Calculations on zinc-blende BP in F-43m, No. 216 (-3% uniaxial deformation along [110]) with DFT-r2SCAN yield a volume of 11.4 Å³ per atom. Experimentally, unstrained BP (F-43m) has a volume of 11.68 Å³/atom (diffraction).
With MACE-MPA-0 (machine-learned potential), we obtain for Pb₂NbZrO₆ in Fm-3m, No. 225 a volume of 14.3 Å³ per atom.
With SevenNet-l3i5 (machine-learned potential), we obtain for MgVPCl in P4/mmm, No. 123 (remark: doubtful: it relaxed to a cell whose proportions differ from the given one's by over 8%) a volume of 18.9 Å³ per atom.
With DFT-PBE, we obtain for Hf₃ZrO₈ in Pmm2, No. 25 (+2% uniaxial deformation along [010]) a volume of 11.4 Å³ per atom.
Calculations on VW₃ in Cmmm, No. 65 (biaxial ε∥ = +0.8%, (010) plane) with AM05 yield a volume of 15.2 Å³ per atom.
Calculations on TaSi₂ in P6/mmm, No. 191 with DFT-PBEsol yield a volume of 14.4 Å³ per atom. In experiments on TaSi2 (P6422), the volume is 14.47 Å³/atom (diffraction).
Calculations on Cd3H4O5 in P-3m1 with PBEsol+D3 yield a volume of 9.9 Å³ per atom.
With MACE-MPA-0+D3(BJ) (machine-learned potential), we obtain for InGaAl₂N₄ in P-42m, No. 111 a volume of 11.8 Å³ per atom.
Calculations on Nb₃V₃Sn₂ in R32, No. 155 with DFT (LDA) yield a volume of 16.2 Å³ per atom.
Calculations on galena (PbS) in Fm-3m (at 8 GPa) with SevenNet-0 (machine-learned potential) yield a volume of 24.0 Å³ per atom. When PbS (Fm-3m) at ambient pressure is measured, the volume is 25.86 Å³/atom (120 K, diffraction).
Calculations on PtPd₃SiGe₃ in Pm, No. 6 (biaxial ε∥ = +2%, (001) plane) with PET-MAD-S 1.6 (machine-learned potential) yield a volume of 16.2 Å³ per atom.
Calculations on TaMo₃S₅Se₃ in P3m1, No. 156 (biaxial ε∥ = +1%, (0001) plane) with PET-OMat-S+D3(BJ) (machine-learned potential) yield a volume of 18.9 Å³ per atom.
With PBE+U, we obtain for Ca3BiCoO6 in R-3c a volume of 12.9 Å³ per atom.
Calculations on MgSnAs₂ in R3m, No. 160 with DFT (LDA) yield a volume of 26.9 Å³ per atom.
With DFT-PBEsol, we obtain for MoWO₅ in Amm2, No. 38 a volume of 13.1 Å³ per atom.
With DFT-PBEsol, we obtain for LaCuTi₂O₆ in P4/mmm, No. 123 a volume of 11.5 Å³ per atom.